Simulation summary

GGA-PBE gives ordered NbZr0.5Ti0.5O4 (space group I4/mmm, #139) (remark: doubtful: it includes the strain energy of another functional's geometry) a formation energy referenced to the P4/mmm phases of NbZrO4 and NbTiO4 of -1.958 meV per atom.
PBE+D3(BJ) gives a neutral Te antisite on the As site (next to 1 As and 5 Te) in As2 Te3 (space group C2/m, #12) (supercell of 30 atoms) a mean radial shift ⟨Δr⟩ of the defect's first neighbours (negative if inward) of 0.127 Å and a displacement d_max of the most displaced host atom of 0.216 Å.
RPBE gives Pb2 Se3 Sn1 (1 0 0) (space group Immm, #71) (8.5 Å slab) an electron affinity χ of 3.21 eV.
LDA predicts that the (11-20) surface of NbTaC (space group P3m1) (7.8 Å film) has a work function of 3.80 eV.
HSE06@PBE predicts that In3GaP4 (space group P-43m) has a calculated energy band gap of 1.56 eV. Experimentally, In0.75Ga0.25P (P63mc) has a band gap of 1.6 eV (nanostructure, 10 K, photoluminescence assigned to band-to-band emission).
r²SCAN predicts that a neutral N vacancy (next to 5 Nb and 1 Zr) in ZrTa2Nb3N6 (space group Cm) (36-atom cell, from the pure elements) has a formation enthalpy of 2.97 eV.
vdW-DF2 gives I1 Li1 Ni1 O6 (11-20) (space group P312, #149) (5.0 Å slab) a work function of 7.09 eV.
PBE0@PBE gives a neutral O vacancy in a sheet of H2CdO2 (35-atom cell) a calculated largest gap near E_F of 4.587 eV and a calculated E_LUMO − E_HOMO of 4.587 eV.